Computed values

Compound & Space group & System & Theory & Remark & Result & lab value \\
\hline
cadmium gallium telluride (CdGa₂Te₄) & No. 111 & - & DFT-PBEsol & doubtful & orientationally averaged electronic relative permittivity εr,∞ 10.82; static refractive index n(0) averaged over directions 3.289 & CdGa2Te4 (I-4): refractive index = 3 (spectroscopic ellipsometry) \\
ordered Au₃Ta₀.₅Nb₀.₅S₄ & No. 115 & - & DFT (r2SCAN) & doubtful & orientationally averaged electronic relative permittivity εr,∞ 6.707; static refractive index n(0) averaged over directions 2.590 & - \\
PbMg₄S₃Se₂ & No. 12 & - & DFT (r2SCAN) & - & orientationally averaged electronic relative permittivity εr,∞ 6.558; static refractive index n(0) averaged over directions 2.561 & - \\
strontium mercury fluoride (SrHg₃F₈) & No. 221 & - & DFT-PBEsol & - & orientationally averaged electronic relative permittivity εr,∞ 3.328; static refractive index n(0) averaged over directions 1.824; extraordinary minus ordinary refractive index 0.000 & - \\
ordered Zn₀.₅Hg₀.₅O & No. 15 & under biaxial strain of -1.5% in the (001) plane & DFT-PBEsol & doubtful & orientationally averaged electronic relative permittivity εr,∞ 7.155; static refractive index n(0) averaged over directions 2.675 & - \\
zinc aluminum indium oxide (ZnAlInO₄) & No. 74 & - & DFT (r2SCAN) & - & orientationally averaged electronic relative permittivity εr,∞ 3.727; static refractive index n(0) averaged over directions 1.931 & - \\
ordered Ba₀.₅Sr₀.₅SnS₂ & No. 10 & constrained to the BaSrSn₂Se₄ lattice & DFT-PBEsol & doubtful & orientationally averaged electronic relative permittivity εr,∞ 7.935; static refractive index n(0) averaged over directions 2.817 & - \\
rubidium palladium fluoride (Rb₂PdF₆) & No. 164 & - & HLE16 & - & orientationally averaged electronic relative permittivity εr,∞ 2.251; static refractive index n(0) averaged over directions 1.500; extraordinary minus ordinary refractive index -0.043 & - \\